formula  symmetry  system  method  remark  result  experiment
SnSi7  R3m  substitutional In on the Sn site, 1/4 substitution  SCAN  doubtful: the moment doesn't fit the electron count, so bands are partly filled on this k-mesh  M_tot per cell 0.556 Bohr magnetons; largest local spin magnetic moment μ_spin 0.050 Bohr magnetons  -
ZrTiGe2Si2  F222  -  GGA-PBE  -  electronic DOS in a window of about ±0.2 eV centered on the Fermi energy 0.359 states/eV per atom  -
Zr4MoC5  R-3m  neutral Mo-on-Zr antisite (site 1 of 2), supercell of 30 atoms  r²SCAN  -  electronic DOS in a window of about ±0.4 eV centered on the Fermi energy 0.261 states/eV per atom  -
GaN (gallium nitride)  -  (10-10) face, film 8.3 angstroms in thickness  LDA  -  calculated minimum vertical band gap 1.796 eV  bulk GaN (2H, P63mc): band gap = 3.44 eV (direct)
Ge3SSeTe(11-20) slab  P3m1  film 4.0 angstroms in thickness  LDA  -  electron affinity 4.16 eV  -
antipolar orthorhombic zirconium dioxide  -  -  SevenNet-l3i5 (machine-learned potential)  -  volume 12.2 Å³ per atom  ZrO2 (P21/c): volume = 11.73 Å³/atom (298 K, diffraction)
alpha-quartz silica  P3121  neutral interstitial Li atom, supercell of 27 atoms  GGA-PBEsol  -  calculated widest DOS gap near the Fermi level EF 5.465 eV; calculated occupied-unoccupied gap 0.000 eV  undoped SiO2 (quartz, P3121): band gap = 9.0 eV (approximate)
InGaSe2  -  neutral In-on-Ga antisite in a sheet, supercell of 32 atoms  PBE0@PBE  -  valence band maximum below the vacuum level 6.69 eV  -
TiAl2(001) slab  Cmcm  film 7.5 angstroms in thickness  r²SCAN  doubtful: it includes the strain energy of another functional's geometry  surface energy σ 1.83 J/m2  -
Co3Ge2S2  R-3m  -  PET-OMat-S (machine-learned potential)  -  volume 13.9 Å³ per atom  -
CdI2-type nickel ditelluride(10-10) slab  -  film 13.3 angstroms in thickness  GGA-PBEsol  -  surface energy σ 0.63 J/m2  -
PtPdTe4  C2/m  -  GGA-PBEsol  -  volume 24.1 Å³ per atom  -
Ga2Al2C3  R-3m  (11-20) surface, 5.0 Å film  PET-MAD-S 1.6 (machine-learned potential)  -  surface energy σ 1.90 J/m2  -
Li2LaAl  Fm-3m  neutral La vacancy, 32-atom cell  GGA-PBE  -  electronic DOS in a window of about ±0.4 eV centered on the Fermi energy 0.560 states/eV per atom  -
TaNbAl6  C2/m  neutral Ta-on-Al antisite (next to 8 Al, 3 Nb and 1 Ta), 24-atom cell  GGA-PBEsol  -  mean outward relaxation of the nearest neighbours around the defect -0.004 angstrom; maximum displacement of a host atom from its unrelaxed position 0.048 angstrom  -
MoReS2Te2  Imm2  neutral Te vacancy (next to 1 Mo and 2 Re), supercell of 24 atoms  AM05  -  electronic DOS in a window of about ±0.4 eV centered on the Fermi energy 0.390 states/eV per atom  -
SrAlGe(11-20) slab  P-6m2  film 12.9 angstroms in thickness  PBEsol+SOC  -  electronic DOS in a window of about ±0.2 eV centered on the Fermi energy 0.373 states/eV per atom  -
InGa3Te2Se2  P3m1  neutral Ga-on-Te antisite (next to 3 Ga), supercell of 32 atoms  r2SCAN+D3(BJ)  doubtful: the moment doesn't fit the electron count, so bands are partly filled on this k-mesh  M_tot per cell 0.582 Bohr magnetons; largest local spin magnetic moment μ_spin 0.073 Bohr magnetons  -
Zr4Co7Ge6  Im-3m  substitutional Ta on the Zr site, 1/8 substitution  GGA-PBE  -  electronic DOS in a window of about ±0.4 eV centered on the Fermi energy 0.578 states/eV per atom  -
TiAlO3  R3c  -  GGA-PBEsol  -  volume 9.5 Å³ per atom  -
HfTiSiGeO8  I-4m2  -  MS2  -  mh* (harmonic average over directions) 2.250 mₑ  -
CrSb2 (chromium diantimonide)  Pnnm  (001) face, film 7.8 angstroms in thickness  GGA-PBE  not the ground state  electronic DOS in a window of about ±0.2 eV centered on the Fermi energy 0.538 states/eV per atom; spin polarization P close to the Fermi level 44.74 %; largest local spin magnetic moment μ_spin 4.103 Bohr magnetons  -
KLiBi2O6  R32  -  r²SCAN  -  formation energy per atom -1.22 eV per atom  -
TiIrSi2  P21/m  -  GGA-PBE  -  electronic DOS in a window of about ±0.2 eV centered on the Fermi energy 0.540 states/eV per atom  -